DFT results

Crystal  Symmetry  Case  Functional  Result  experimental value
Ti2MnNiSi2  Pmn21  (120) surface  r2SCAN+rVV10  surface formation energy 2.29 J/m^2  -
RuCuO$_4$  P2$_1$/c  -  r2SCAN+rVV10  density ρ 6.32 g/cm^3; cohesive energy of the solid 4.60 eV atom⁻¹; total DOS at the Fermi energy 0.562 per eV per atom  -
SnIn$_2$O$_4$  P2$_1$/c  -  r2SCAN+rVV10  calculated lowest direct bandgap 1.67 eV  -
MnMoC  Pna2$_1$  -  r2SCAN  magnetization M 0.00 μB/atom  -
SiO2  I-43m  -  r2SCAN+rVV10  rigidity modulus 25 GPa; modulus of elasticity in tension 52 GPa  SiO2 (amorphous): Young's modulus 73.1 GPa (293 K); SiO2 (amorphous, fused silica): shear modulus 31.4 GPa
NaFeO3  R-3  -  r2SCAN  calculated band-gap energy 1.56 eV  -
full-Heusler SnCo$_2$Sc  -  -  r2SCAN  rigidity modulus 88 GPa; modulus of elasticity in tension 213 GPa  -
TaWMn3Si  P63mc  -  r2SCAN  bulk modulus 230 GPa  -
Pt$_4$Ni$_3$  R3  -  r2SCAN  E$_{form}$ -0.08 eV atom⁻¹  -
Tc$_3$AlCu$_3$LaO$_{12}$  P2$_1$/m  -  r2SCAN+U  rigidity modulus 108 GPa; modulus of elasticity in tension 278 GPa  -
orthorhombic CoLa$_2$O$_4$  -  -  r2SCAN+U  E$_{form}$ -3.03 eV atom⁻¹  -
CrInO$_3$  R3c  -  r2SCAN  magnetization M 0.00 μB/atom  -
MnB  Cmcm  -  r2SCAN  bulk modulus 252 GPa  -
Sc$_2$Si$_5$Sb$_3$  P3m1  nonmagnetic calculation  r2SCAN+rVV10  average volume per atom 23.6 Å^3/atom  -
yttrium orthoborate  Pnma  -  r2SCAN  average volume per atom 13.3 Å^3/atom  YBO3 (Cmcm): volume 10.89 Å³/atom (diffraction)
YBiCoO6  P21/c  -  r2SCAN+U+rVV10  E$_{form}$ -1.73 eV atom⁻¹  -
TaHf$_2$C$_2$N  Immm  -  r2SCAN  density ρ 13.60 g/cm^3; decomposition energy ΔE$_d$ (compound minus competing phases) 64 meV per atom; cohesive energy of the solid 8.01 eV atom⁻¹; total DOS at the Fermi energy 0.24 per eV per atom  -
GdAl22O34  P-1  -  r2SCAN  stabilisation energy of spiral magnetic order with respect to the lowest-energy collinear order 0.0 meV per magnetic atom; spin-spiral turn angle between the closest neighbors that turn, measured from collinear alignment 0.00 deg; spin-spiral rotation angle per unit length 0 ° per nm  -
MoS3  P-1  -  r2SCAN  E$_{form}$ -0.73 eV atom⁻¹  MoS3 (phase not stated): formation enthalpy -61 kcal/mol, or -0.661 eV/atom (298 K)
NaCl-type scandium monoarsenide  -  -  r2SCAN  average volume per atom 20.5 Å^3/atom  volume 20.39 Å³/atom (diffraction)
BaFe$_2$O$_3$(OH)$_2$·9H$_2$O  P$\bar{1}$  -  r2SCAN+U+rVV10  magnetization M 0.00 μB/atom  -
Tc$_5$Mo$_3$Zr$_4$  P$\bar{6}$m2  -  r2SCAN  magnetization M 0.00 μB/atom  -
W$_2$Cr$_3$O$_{10}$  P4$_2$nm  -  r2SCAN+U  average volume per atom 10.5 Å^3/atom  -
BeZnMgO$_3$  Pbca  -  r2SCAN  E$_{form}$ -2.46 eV atom⁻¹  -
SnScLaO$_5$  Pnma  -  r2SCAN+rVV10  density ρ 5.65 g/cm^3; cohesive energy of the solid 6.30 eV atom⁻¹  -
GaBiO$_3$  R3c  -  HSE06  calculated band-gap energy 4.18 eV  -
V3Fe3Sn4  P1  -  r2SCAN  E$_{form}$ 0.00 eV atom⁻¹  -
GaNiF$_5$  P2$_1$/c  -  r2SCAN+U  magnetization M 0.00 μB/atom  -
MoGdO$_5$  P2$_1$/c  -  r2SCAN  E$_{form}$ -2.60 eV atom⁻¹  -
IrFe  P6$_3$/mmc  -  r2SCAN  density ρ 15.48 g/cm^3; decomposition energy ΔE$_d$ (compound minus competing phases) 85 meV per atom; cohesive energy of the solid 6.01 eV atom⁻¹; total DOS at the Fermi energy 0.70 per eV per atom  -
yttrium monoaluminate  Cmcm  -  HSE06  calculated lowest direct bandgap 5.07 eV  -
SnSc$_2$O$_5$  P2$_1$/c  -  r2SCAN+rVV10  average volume per atom 11.2 Å^3/atom  -